Calculations on hexagonal close-packed lutetium with RPBE+D3 yield a D(E) averaged from about 0.2 eV below to about 0.2 eV above EF of 1.734 states/eV per atom and an average Fermi velocity of 2.921 10⁵ m/s. With DFT (PBEsol), we obtain for NaCl-type lanthanum nitride a B0 of 129 GPa. Measurements on it find a bulk modulus of 135 GPa (rocksalt (B1), powder, 300 K, high-pressure XRD). With DFT (PBEsol), we obtain for Ga2PAs (Pmn2_1) ((001)-plane biaxial strain: +2%) (remark: doubtful) an εs of 14.7. Calculations on the Mn-Pt-Ni compound MnPtNi6 (Fm-3m) (+2.25% [001] uniaxial strain, lateral dimensions fixed) with DFT (PBEsol) yield a net magnetic moment μ of 0.93 μB/atom. Calculations on copper cadmium vanadium oxide (Cu5CdVO6) (Cc) with PBE+U yield a V/N of 11.8 Å³ per atom. With SevenNet-l3i5 (machine-learned potential), we obtain for Cd2SnGeO6 (R3) (remark: without LO-TO splitting) a highest-frequency Γ mode without LO–TO splitting of 668 cm-1. Calculations on titanium tantalum niobium carbide (Ti2Ta3Nb3C4) (P3m1) (-1.5% uniaxial strain parallel to [0001]) with DFT-LDA (remark: doubtful) yield a D(E) averaged from about 0.4 eV below to about 0.4 eV above EF of 0.590 states/eV per atom. With MACE-MPA-0 (machine-learned potential), we obtain for CSi2 (I-4m2) a B0 of 143 GPa. With PBE+D3(BJ), we obtain for copper tin oxide (CuSn3O4) (P4mm) ((001)-plane biaxial strain: +0.8%) a V/N of 16.5 Å³ per atom. Calculations on body-centered cubic tin with GFN1-xTB (tight binding) yield a V/N of 19.6 Å³ per atom. Experiment gives Sn (I41/amd) a volume of 27.05 Å³/atom (diffraction). With PET-MAD-S 1.6 (machine-learned potential), we obtain for PbPtCo2O4 (P2/m) (remark: without LO-TO splitting) a highest-frequency Γ mode without LO–TO splitting of 632 cm-1. With DFT (PBEsol), we obtain for tungsten titanium rhenium sulfide (W2TiReS8) (P3m1) (remark: doubtful: it includes the strain energy of another functional's geometry) a ΔHf of -0.92 eV/atom.